Calculated properties

crystal	symmetry	system	theory	remark	result	expt.
CuGaSTe	R3m	[0001] axis strained by +2%, remaining dimensions unchanged	PET-MAD-S 1.6 (machine-learned potential)	without LO-TO splitting	highest Γ-point phonon frequency 370 cm^-1	-
YLuF6	P2/m	-	PBEsol	-	cell volume per atom 14.0 Å³ per atom	-
VWCN	Pmn21	-	PET-MAD-S 1.6 (machine-learned potential)	-	wavenumber of the lowest-lying optical phonon at the Brillouin zone centre (negative if imaginary) 165.7 cm^-1	-
CsAu3SbCl	P3m1	-	r2SCAN+D3(BJ)	doubtful: it relaxed to a cell whose proportions differ from the given one's by over 8%	cell volume per atom 30.9 Å³ per atom	-
LaScB2O6	R-3	-	PBEsol	-	ΔE_f -3.13 eV/atom	-
Sc2In2AlN5	C2/m	uniaxially strained by -0.75% along [010]	r²SCAN	-	a-axis lattice constant 10.60 angstrom; b-axis length 3.160 angstrom; lattice parameter c 7.782 angstrom; D_calc 6.113 g cm⁻³; mean NN distance 2.181 angstrom; distance from indium to the closest atom in its first coordination shell 2.235 angstrom	-
CaMgZn4As4	P2/m	-	rev-vdW-DF2	doubtful: it includes the strain energy of another functional's geometry	ΔE_f -0.48 eV/atom	-
AuCu7O4	P2/m	-	MACE-MPA-0+D3(BJ) (machine-learned potential)	-	wavenumber of the lowest-lying optical phonon at the Brillouin zone centre (negative if imaginary) 43.39 cm^-1	-
TiTaO4	I-4m2	at 12 GPa	PBEsol	-	computed band-gap energy 0.00 eV	-
Sb4S4BrI3	Pm	uniaxially strained by +0.5% along [001]	PBE+D3(BJ)	-	hole conductivity effective mass (directional harmonic mean) 1.067 m_0; energy relative to the unstrained structure 0.042 meV atom⁻¹; uniaxial stress σ (positive in tension) 0.122 GPa	-
InGa3Al2P6	Pm	uniaxially strained by +1.5% along [010]	PBEsol	-	hole conductivity effective mass (directional harmonic mean) 0.238 m_0	-
CdB2HfO6	R-3	-	optB88-vdW	-	hole conductivity effective mass (directional harmonic mean) 1.186 m_0	-
TiN	P63/mmc	-	PBEsol	doubtful: it includes the strain energy of another functional's geometry	ΔE_f -2.09 eV/atom	TiN (NaCl type, Fm-3m): formation enthalpy = -336 kJ/mol (298 K)
AuMnSb	F-43m	-	r²SCAN	not the ground state	cell volume per atom 22.1 Å³ per atom	volume = 21.58 Å³/atom (diffraction)
ordered Ge0.5Si0.5O2	P-6m2	P = 8 GPa	r²SCAN	-	volume change -5.014 %	-
Cd6Se5Te	P3m1	-	SevenNet-0 (machine-learned potential)	-	ΔE_f -0.60 eV/atom	-
Sr2HfZrO6	I4/m	-	PBEsol	doubtful	hole conductivity effective mass (directional harmonic mean) 2.518 m_0	-
NaLaMn2O6	P4/mmm	non-spin-polarized	LDA	-	density of states N(E) averaged over approximately E_F ± 0.2 eV 0.761 states/eV per atom	-
Sb2S3	-	sheet, +2% uniaxial strain in its plane, at right angles to a shortest lattice vector	PBEsol	-	transverse in-plane strain ε_trans -0.271 %	-
L12 Au3Ag	-	-	LDA	-	polycrystalline longitudinal sound velocity 3.522 km s⁻¹; transverse acoustic velocity v_T in polycrystalline form 1.384 km s⁻¹; Debye temperature Θ_D from the average sound velocity 183.0 K	-
PbSe	-	sheet, -1.2% biaxial strain in its plane	r²SCAN	-	IP 4.48 eV	-
SnBi4Te7	P-3m1	+1.5% biaxial strain parallel to (0001)	LDA	-	energy relative to the unstrained structure 3.257 meV atom⁻¹; average in-plane stress (σ_xx + σ_yy)/2 (tensile > 0) 1.041 GPa	-
Ta2VSi6	C222	-3% biaxial strain parallel to (001)	LDA	-	density of states N(E) averaged over approximately E_F ± 0.2 eV 0.433 states/eV per atom	-
Nb4VN5	I4/mmm	-	MACE-MPA-0 (machine-learned potential)	-	K_0 269 GPa	-
Ba2PbO4	Pbam	-	r2SCAN+D3(BJ)	-	hole conductivity effective mass (directional harmonic mean) 1.792 m_0	-
Co4C2AsCl	P-6m2	P = 2 GPa	PBEsol	-	density of states N(E) averaged over approximately E_F ± 0.2 eV 0.471 states/eV per atom	-
InGaAlSb3	P3m1	-	r2SCAN+D3(BJ)	-	elastic constant C33 103.9 GPa; elastic constant C44 25.45 GPa; polycrystalline Poisson's ratio ν (Hill average) 0.278; Vickers hardness (empirical model) 4.053 GPa; polycrystalline longitudinal sound velocity 4.093 km s⁻¹; transverse acoustic velocity v_T in polycrystalline form 2.271 km s⁻¹	-
PtCd2Zn	P4/mmm	uniaxially strained by -2% along [001]	PBEsol	doubtful	average lateral strain 1.100 %	-
Sn2ZrTe4Se2	-	sheet	r²SCAN	-	computed band-gap energy 0.00 eV	-
HfSnS4	Imma	-0.75% biaxial strain in the (010) plane	PBE	doubtful: the gap is so narrow that the bands may be inverted	hole conductivity effective mass (directional harmonic mean) 0.310 m_0	-
Fe3Si	Fm-3m	-	PBEsol	-	total magnetic moment per atom 1.20 μB per atom	saturation moment per atom = 1.15 μB (D0_3, polycrystal, 300 K, MPMS magnetometry)
K2CuAs	Cmcm	P = 1.5 GPa	PBEsol	-	hole conductivity effective mass (directional harmonic mean) 2.068 m_0	-